* CrTa2V3 in R-3m, lattice parameters set to Zr2V3Cr values: r2SCAN lowest optical phonon at the zone centre (negative if imaginary) 130.7 cm⁻¹
* AlF6NaRb2 in P-3m1: mBEEF calculated smallest direct gap 6.871 eV
* Cs2S3SeSn2Sr in Cm: r2SCAN highest zone-centre vibration of the computed cell 289.4 cm⁻¹, energy of mixing from Cs2SrSn2Se4 and Cs2SrSn2S4 in the C2/m structure 0.643 meV/atom
* Cu4W in I4/mmm: SG4 formation energy 0.15 eV per atom
* GaMgPt2 in P4/mmm: HSE06 lowest optical phonon at the zone centre (negative if imaginary) 64.92 cm⁻¹
* AgAlCd2Te4 in I-42m: r2SCAN lowest optical phonon at the zone centre (negative if imaginary) 33.11 cm⁻¹, mean electronic relative permittivity 7.532, long-wavelength refractive index (mean over directions) 2.744
* TaTiSi in I4/mmm, on the lattice of ZrTiSi: LDA (VWN) calculated band gap 0.00 eV
* AlCuNiZr in P-3m1: HSE06 elastic constant C33 236.9 GPa, elastic constant C44 62.44 GPa, Poisson's ratio (Hill average) 0.287, longitudinal speed of sound in a polycrystal 5.946 km/s, transverse speed of sound in a polycrystal 3.248 km/s, elastic Debye temperature 437.8 K
* In2Pd3Zn in P4/mmm: MS-B86bl density of states within about 0.2 eV of the Fermi level 0.349 states/eV per atom
* BIn3N4 in P-43m: vdW-DF3-opt2 volume 12.6 Å³ per atom
* CaSnO3 in Imma: PBEsol volume 12.6 Å³ per atom [experiment: CaSnO3 (Pm-3m): volume 10.97 Å³/atom (diffraction)]
* montroydite (mercuric oxide) in Pnma, (001) biaxial strain, ε = -1%: HSE06+D3 longest distance from Hg to its first shell of neighbours 2.032 Å, strain normal to the (001) plane 0.929 %
* GeSi7 in P3m1: TASK calculated band gap 0.86 eV
* Lu2NS in R3m: PBEsol calculated band gap 0.00 eV
* Mg2SeTe in R-3m: r²SCAN0 calculated band gap 2.20 eV
* Al2AsP in P3m1, lattice parameters set to Ga2PAs values: LDA calculated band gap 1.53 eV